First-principles data

CdZr2N (R-3m), using the MgZr2N cell parameters
functional: HSE06
computed energy gap: 0.00 eV

strontium metaniobate (SrNb2O6) (C2/m)
functional: LDA
computed energy gap: 3.59 eV
lab value: SrNb2O6 (P21/c): band gap 4.18 eV (powder, UV-vis diffuse reflectance absorption edge)

ZrPbO4 (I4_1/a)
functional: AM05
computed energy gap: 1.60 eV

CaMg3 (P6_3/mmc)
functional: LDA
computed energy gap: 0.00 eV

Ta2O5 (Cmmm), at 3 GPa
functional: HSE06
computed energy gap: 3.60 eV
lab value: Ta2O5 (phase not stated): band gap 4.0 eV (n-type)

ordered Ga0.5Al0.5As0.75Sb0.25 (Cmm2), +3% [010] uniaxial strain
functional: r²SCAN
computed energy gap: 0.67 eV

Al4NAs2Sb (I-4), on the lattice of Ga4NAs2Sb
functional: HSE06
computed energy gap: 0.66 eV

antifluorite Na2S (Fm-3m)
functional: HSE06
computed energy gap: 3.57 eV

BeCdSeTe (Pmm2)
functional: HISS
computed energy gap: 2.20 eV

MgZr6Sn (P-6m2)
functional: HSE06
computed energy gap: 0.00 eV

TiTa2Nb3 (P4/mmm), +3% strain along the [110] axis, no transverse cell relaxation
functional: r²SCAN
computed energy gap: 0.00 eV

ScInSb2S6 (R3m), +3% (0001) biaxial strain
functional: HSE06
computed energy gap: 1.08 eV